DFT results

Formula	Symmetry	Case	Functional	Remark	Result	experiment
TaNbNi	Fmmm	-	GGA-PBEsol	-	lowest zone-center optical phonon frequency (negative if imaginary) 82.84 cm^-1	-
Al3B5P5As3	P3m1	-	GGA-PBEsol	-	formation energy per atom -0.11 eV atom⁻¹	-
TiCu2Al	Fm-3m	-	r²SCAN	-	volume per atom 13.4 Å3/atom	volume = 13.66 Å³/atom (diffraction)
Y2Ag5Si2	P4/mmm	with the lattice vectors of Y2Pd5Si2	HSE	-	incompressibility 161 GPa	-
Hf3O	R32	-	MACE-MPA-0 (machine-learned potential)	-	formation energy per atom -1.44 eV atom⁻¹	-
TaIr3Al2	P4/mmm	-	HSE12s+SOC	-	volume per atom 14.0 Å3/atom	-
C6F6	P21/c	-	rVV10	doubtful	hole conductivity effective mass (directional harmonic mean) 3.843 mₑ	-
SrPdNiAl5	Imm2	-	GGA-PBEsol	-	DOS near EF (about ±0.2 eV) 0.334 states/eV per atom; G_VRH 50.77 GPa; Young's modulus (Voigt–Reuss–Hill average) 126.6 GPa; Hill-averaged Poisson ratio 0.247; polycrystalline longitudinal elastic wave velocity vl 5.799 km/s; shear sound speed (polycrystalline) 3.361 km/s	-
Nb4Te5S3	Cm	-	r2SCAN+rVV10	-	DOS near EF (about ±0.4 eV) 0.653 states/eV per atom	-
t-hafnium oxide	-	sheared by +4.5% between the [001] and [110] axes	HSE	-	calculated direct gap Eg,dir 6.492 eV; strain-induced change in total energy 1.614 meV atom⁻¹; shear component of the stress tensor 1.067 GPa	unstrained HfO2 (phase not stated): smallest direct gap = 5.9 eV
SbSc3Se6	P21/m	-	evGW@r2SCAN	-	calculated energy band gap 2.04 eV	-
niobium diselenide	P63mc	uniaxial strain ∥ [11-20]: +1%, transverse dimensions constant	r2SCAN+D3(BJ)	-	nearest-neighbor distance averaged over all atoms 2.596 Å; distance from niobium to the closest atom in its first coordination shell 2.593 Å; maximum first-shell Nb–neighbour separation r_max 2.607 Å	-
Ta2VFe3	R-3m	(0001) plane strained biaxially by +4.5%	LDA	-	calculated energy band gap 0.00 eV	-
BaCaSbBr	R-3m	-	r²SCAN	-	formation energy per atom -1.80 eV atom⁻¹	-
Sc6ZrTiO2	Cm	-	HSE	-	DOS near EF (about ±0.2 eV) 0.702 states/eV per atom	-
Ta4ZnSnC2	P-6m2	-	vdW-DF	-	DOS near EF (about ±0.2 eV) 0.513 states/eV per atom	-
VPtSe2Te2	P-3m1	-	rVV10	-	formation energy per atom -0.30 eV atom⁻¹	-
germanium phosphide	P-3m1	-	rev-vdW-DF2	-	incompressibility 43 GPa	-
BaPdS2	Cmcm	-1% biaxial strain in the (001) plane	r²SCAN	-	volume per atom 25.5 Å3/atom	-
PbSnO2Br2	P4mm	-	r2SCAN+rVV10	-	calculated energy band gap 0.00 eV	-
Fe3PdPtNi7	Pmmm	-	SevenNet-0 (machine-learned potential)	-	lowest zone-center optical phonon frequency (negative if imaginary) 44.52 cm^-1	-
CsK2AsO4	I-42m	-	WC	-	CBM effective mass 0.43 mₑ	-
NiAg2Cu2Ir2	P1	P1 ordering, 68% unlike pairs	MACE-MPA-0 (machine-learned potential)	-	volume per atom 14.2 Å3/atom	-
KH2PO3Se	Cm	-	MACE-MPA-0 (machine-learned potential)	-	formation energy per atom -1.58 eV atom⁻¹	-